Computed values

Li4NI (R-3m, #166), neutral V_Li defect (6-fold site), supercell of 24 atoms
functional: HSE03
remark: doubtful
calculated max. energy gap near EF: 2.067 eV
net μ_spin per cell: 1 μ_B

ordered K2NaAlAs1.5P0.5 (P1, #1), neutral V_Na defect, supercell of 24 atoms
functional: PBEsol+D3
calculated max. energy gap near EF: 1.036 eV
calculated energy gap between occupied and unoccupied states: 0.000 eV

Sb2STe2, neutral V_S defect in a sheet, supercell of 35 atoms
functional: HSEsol
calculated max. energy gap near EF: 0.526 eV
calculated energy gap between occupied and unoccupied states: 0.391 eV

AgYO2 (P63/mmc, #194)
functional: PBEsol
calculated max. energy gap near EF: 2.606 eV
calculated energy gap between occupied and unoccupied states: 2.606 eV

zincblende CdO, neutral V_Cd defect, supercell of 32 atoms
functional: LAK
calculated max. energy gap near EF: 0.319 eV
calculated energy gap between occupied and unoccupied states: 0.000 eV
experimental value: CdO (Fm-3m): optical gap 2.3 eV (undoped)

BN (P-6m2), neutral N vacancy (site 1 of 2), 36-atom cell
functional: B3LYP
calculated max. energy gap near EF: 2.998 eV
calculated energy gap between occupied and unoccupied states: 1.085 eV
net μ_spin per cell: 0.998 μ_B
largest single-site spin moment (m_max): 0.100 μ_B
experimental value: undoped BN (P-6m2): optical gap 6.04 eV (deep-UV cryogenic micro-photoluminescence of the exciton)

MgCdZn4O6 (P1)
functional: HSE06
calculated max. energy gap near EF: 2.349 eV
calculated energy gap between occupied and unoccupied states: 2.349 eV

GaInO3 (P63/mmc, #194), Sn_Ga defect, substituted fraction x = 1/6
functional: LDA
calculated max. energy gap near EF: 0.764 eV
calculated energy gap between occupied and unoccupied states: 0.000 eV
experimental value: undoped GaInO3 (β-Ga2O3 type, C2/m): band gap 3.3 eV (approximate)

SrCd2As2 (P-3m1), La substituting for Sr, 1 in 6
functional: r²SCAN
calculated max. energy gap near EF: 0.707 eV
calculated energy gap between occupied and unoccupied states: 0.000 eV

MoTe4Br (P-1, #2), Sb_Te defect (site 1 of 4), substituted fraction x = 1/16
functional: r2SCAN+D3(BJ)
calculated max. energy gap near EF: 0.745 eV
calculated energy gap between occupied and unoccupied states: 0.000 eV

ordered ZnS0.5Se0.5 (P-4m2, #115), neutral S_Se defect, supercell of 32 atoms
functional: r²SCAN
calculated max. energy gap near EF: 2.188 eV
calculated energy gap between occupied and unoccupied states: 2.188 eV

ordered Si0.25Ge0.75O2 (C2, #5)
functional: HSE03
calculated max. energy gap near EF: 5.427 eV
calculated energy gap between occupied and unoccupied states: 5.427 eV

Bi2Te2S, neutral Te vacancy in a sheet, 35-atom cell
functional: PBEsol
calculated max. energy gap near EF: 0.733 eV
calculated energy gap between occupied and unoccupied states: 0.733 eV

HfSSe (P2/m, #10), neutral Hf_i defect, supercell of 24 atoms
functional: PBE+D3(BJ)
calculated max. energy gap near EF: 0.289 eV
calculated energy gap between occupied and unoccupied states: 0.000 eV

GaAl2As3 (P3m1), neutral As-on-Al antisite (site 2 of 2), 24-atom cell
functional: HSEsol
remark: doubtful
calculated max. energy gap near EF: 0.207 eV

SnSi3 (P-4m2), neutral Si-on-Sn antisite, 32-atom cell
functional: HSE06@PBE
calculated max. energy gap near EF: 0.774 eV
calculated energy gap between occupied and unoccupied states: 0.774 eV

AlGa3P4 (P-43m), Sn substituting for Ga, 1 in 12
functional: r2SCAN+rVV10
calculated max. energy gap near EF: 1.682 eV
calculated energy gap between occupied and unoccupied states: 0.000 eV

HfSiC2 (P3m1, #156)
functional: PBE0
calculated max. energy gap near EF: 2.337 eV
calculated energy gap between occupied and unoccupied states: 2.337 eV

Cd3SSe2 (I-4m2), neutral Cd interstitial, 30-atom cell
functional: PBE+D3(BJ)
remark: doubtful
calculated max. energy gap near EF: 0.459 eV

ordered In0.75Al0.25P (Pmm2, #25)
functional: HSE06
calculated max. energy gap near EF: 1.850 eV
calculated energy gap between occupied and unoccupied states: 1.850 eV
experimental value: In0.75Al0.25P (alloy, P63mc): band gap 2.05 eV (nanostructure, 300 K, cathodoluminescence)

Zn2CdSTe2 (Cm, #8), neutral V_Te defect (next to 2 Cd and 2 Zn), supercell of 36 atoms
functional: PBEsol
calculated max. energy gap near EF: 1.138 eV
calculated energy gap between occupied and unoccupied states: 1.138 eV

NbYO4 (P2/c, #13)
functional: HSE06@PBE
calculated max. energy gap near EF: 5.401 eV
calculated energy gap between occupied and unoccupied states: 5.401 eV
experimental value: NbYO4 (C2/c): band gap 4.1 eV

Al2YLaO6 (Imm2, #44), Si_Al defect, substituted fraction x = 1/8
functional: PBE
calculated max. energy gap near EF: 4.119 eV
calculated energy gap between occupied and unoccupied states: 0.000 eV

CsSb2Se4 (P-1, #2), neutral Se_Sb defect (3-fold site), supercell of 28 atoms
functional: PBEsol
calculated max. energy gap near EF: 0.484 eV
calculated energy gap between occupied and unoccupied states: 0.000 eV

In2CaO4 (I41/amd, #141)
functional: LAK
calculated max. energy gap near EF: 2.810 eV
calculated energy gap between occupied and unoccupied states: 2.810 eV
experimental value: In2CaO4 (orthorhombic, Pnma): band gap 3.88 eV (powder, diffuse reflectance)

ordered BSi6.5Sn7.5 (P1, #1), large pair separation
functional: PBEsol
calculated max. energy gap near EF: 0.336 eV
calculated energy gap between occupied and unoccupied states: 0.000 eV

Ga3AlN2P2 (Cm), neutral H interstitial, 32-atom cell
functional: r2SCAN+D3(BJ)-ATM
calculated max. energy gap near EF: 0.730 eV
calculated energy gap between occupied and unoccupied states: 0.000 eV

ordered Sn0.5Ge0.25Si0.25O2 (C2, #5)
functional: HSE06@PBE
calculated max. energy gap near EF: 4.471 eV
calculated energy gap between occupied and unoccupied states: 4.471 eV

ordered PbS0.5Se0.5 (R-3m, #166), neutral V_Pb defect, supercell of 28 atoms
functional: WC
calculated max. energy gap near EF: 0.449 eV
calculated energy gap between occupied and unoccupied states: 0.000 eV
experimental value: undoped PbS0.5Se0.5 (alloy, Fm-3m): band gap 0.33 eV (300 K)

ordered Mg0.2Zn0.8Te (Cm, #8), Br_Te defect (site 5 of 5), substituted fraction x = 1/15
functional: PBEsol
calculated max. energy gap near EF: 1.051 eV
calculated energy gap between occupied and unoccupied states: 0.000 eV

ordered W0.5Mo0.5S2, Se_S defect (next to 1 Mo and 2 W) in a sheet, substituted fraction x = 1/24
functional: HSE06
calculated max. energy gap near EF: 2.404 eV
calculated energy gap between occupied and unoccupied states: 2.404 eV

ordered Ge0.25Si0.75O2 (Cmmm, #65), neutral V_O defect (site 3 of 3), supercell of 48 atoms
functional: HSE06
calculated max. energy gap near EF: 3.923 eV
calculated energy gap between occupied and unoccupied states: 3.923 eV